First-principles data

rev-vdW-DF2 gives GeO2Zn in P4mm, no. 99 a D_calc of 4.692 g/cm³, an avg. NN distance rNN of 2.022 angstrom, a lattice parameter along the a axis of 3.789 angstrom, a lattice parameter c of 4.191 angstrom and a mean distance between the zinc site and the 4 closest atoms of 1.991 angstrom. r²SCAN predicts that BCGa in P-6m2, no. 187 (remark: doubtful) has a lattice parameter c of 5.046 angstrom and a mean distance between the gallium site and the 18 closest atoms of 2.893 angstrom. GGA-PBE gives CdIn2O6Si in P4/mmm, no. 123 (pressure: 8 GPa) a cell volume per atom of 12 Å³/atom. GGA-PBE predicts that TaNb2C3 in P-3m1 has a lattice parameter along the a axis of 3.165 angstrom, a lattice parameter c of 7.759 angstrom, a D_calc of 9.939 g/cm³, an avg. NN distance rNN of 2.233 angstrom, a shortest Nb–X distance (X in the first shell) of 2.234 angstrom and a longest center-to-vertex distance in the Nb coordination polyhedron of 2.250 angstrom. PET-OMat-S (machine-learned potential) gives hexagonal-diamond Ge in P63/mmc, no. 194 (+3.6% (10-10) biaxial strain, out-of-plane dimension fixed) (remark: without LO-TO splitting) a highest phonon wavenumber at q = 0 (without LO–TO splitting) of 260 cm-1. In experiments on unstrained Ge (4-layer polytype, P63/mmc), the highest zone-centre phonon is 299 cm⁻¹ (powder, Raman). MACE-MPA-0+D3(BJ) (machine-learned potential) predicts that a two-dimensional (2D) nanosheet of Hf3S8Ti (in-plane εxx = εyy = +2%) has a strain energy of 9.375 meV/atom and an avg. in-plane σ2D (tension > 0) of 1.943 N/m. mBJ gives N2NbTa in Imm2, no. 44 a harmonic mean of the directional hole effective masses of 0.209 m0. PET-MAD-S 1.6 (machine-learned potential) gives W2Mo2BP in P21 (+1.5% uniaxial strain along [100]) a strain energy of 3.564 meV/atom and a σ_uniaxial (tensile > 0) of 5.318 GPa. LDA gives h-BN in P63/mmc (-1.5% biaxial strain in the (0001) plane) a conduction-band effective mass of 0.51 m0. GGA-PBEsol gives AlAsIn2P2 in Cm, no. 8 a cell volume per atom of 24 Å³/atom. GGA-PBEsol predicts that Cu2InO4Sc in P2/m, no. 10 (under uniaxial strain of -1.5% in the [100] direction) has a longest center-to-vertex distance in the O coordination polyhedron of 1.825 angstrom and an average lateral strain of 0.378 %. PBEsol+D3(BJ) predicts that 1T-SSeSn (-1.2% (0001) biaxial strain) has a cell volume per atom of 22 Å³/atom. GGA-PBEsol predicts that Se8TiZr3 in Pmm2, no. 25 has a cell volume per atom of 26 Å³/atom. PET-OMAD-S (machine-learned potential) gives alpha-alane (AlH3) (under uniaxial strain of +2% in the [0001] direction) a lowest zone-centre optic mode frequency (negative when imaginary) of 264.3 cm-1. HSE06@PBE gives Al3As2Sb in P3m1, no. 156 (under uniaxial strain of -1.5% in the [0001] direction) a calculated Eg (direct) of 1.453 eV. GGA-PBE predicts that Ta3Al5 in Pmmm has an electronic DOS in a window of about ±0.2 eV centered on the Fermi energy of 0.508 states/eV per atom. GGA-PBEsol gives Co2FeAl in Fm-3m an average band velocity magnitude at EF of 5.891 10⁵ m/s, a largest on-site spin moment of 2.683 μ_B and a relative energy E_rel (reference: Cmcm structure) of -25.80 meV/atom. As measured, CoFe0.5Al0.5 (Pm-3m) has an ordered moment of 2.68 μB (film, 10 nm, for Fe, 300 K, XMCD sum rules). SCAN predicts that Cl3CsCu in C2221, no. 20 (+1% (001) biaxial strain) has a calculated Eg (direct) of 0.507 eV. Experiment gives Cl3CsCu (hexagonal, P6122) an optical gap of 2.2 eV (film, 298 K, direct, UV-Vis Tauc plot). PET-OMAD-S (machine-learned potential) predicts that Zr3AlC2 MAX phase in P63/mmc has a formation energy from the elements of -0.8 eV atom⁻¹. GGA-PBEsol predicts that Br3CsZn in P63/mmc, no. 194 has a D_calc of 4.719 g/cm³, an avg. NN distance rNN of 2.836 angstrom, a lattice parameter along the a axis of 7.496 angstrom, a lattice parameter c of 6.335 angstrom and a mean distance between the zinc site and the 6 closest atoms of 2.607 angstrom. GGA-PBE predicts that GaN4Sc3 in R-3m, no. 166 has a harmonic mean of the directional hole effective masses of 0.665 m0, a Voigt–Reuss–Hill shear modulus of 112.7 GPa, a Hill Young's modulus EH of 284.5 GPa, an elastic stiffness constant C11 of 393.1 GPa and an elastic stiffness constant C12 of 119.9 GPa. GGA-PBEsol gives O18TlW6 in P6mm, no. 183 a cell volume per atom of 15 Å³/atom. LDA gives O3ScY in Pm-3m, no. 221 (remark: doubtful: it includes the strain energy of another functional's geometry) a formation energy from the elements of -3.4 eV atom⁻¹. PBE+D3(BJ) predicts that OSn in Pmn21, no. 31 (under uniaxial strain of +0.5% in the [001] direction) has a lowest zone-centre optic mode frequency (negative when imaginary) of 95.81 cm-1. SevenNet-0 (machine-learned potential) gives BiFe2LaO6 in R32, no. 155 (-1.6% (0001) biaxial strain) a strain energy of 5.483 meV/atom and a direction-averaged in-plane stress σip (positive for tension) of -4.453 GPa. GGA-PBEsol gives NbW2Mo3 in C2/m (+0.8% biaxial strain in the (001) plane) an electronic DOS in a window of about ±0.2 eV centered on the Fermi energy of 0.480 states/eV per atom. PBE+D3(BJ) predicts that W2MoReTe8 in Pm (+0.8% biaxial strain in the (001) plane) has a cell volume per atom of 25 Å³/atom. SCAN predicts that HfZrGe2O8 in I-4m2 has a calculated Eg (direct) of 4.953 eV. GGA-PBE predicts that Li2O6SbTa in R-3, no. 148 has a conduction-band effective mass of 0.63 m0. GGA-PBE predicts that AlNbRu2 in P4/mmm, no. 123 has a lattice parameter along the a axis of 3.114 angstrom, a lattice parameter c of 6.099 angstrom, a D_calc of 9.040 g/cm³, an avg. NN distance rNN of 2.669 angstrom, a shortest Nb–X distance (X in the first shell) of 2.698 angstrom and a longest center-to-vertex distance in the Nb coordination polyhedron of 2.698 angstrom. GGA-PBE predicts that Al7Ni2Y3 in R-3m, no. 166 has a formation energy from the elements of -0.6 eV atom⁻¹. GGA-PBEsol gives a two-dimensional (2D) nanosheet of Bi4CdSnTe8 (remark: doubtful) an E_vac − E_CBM of 5.1 eV.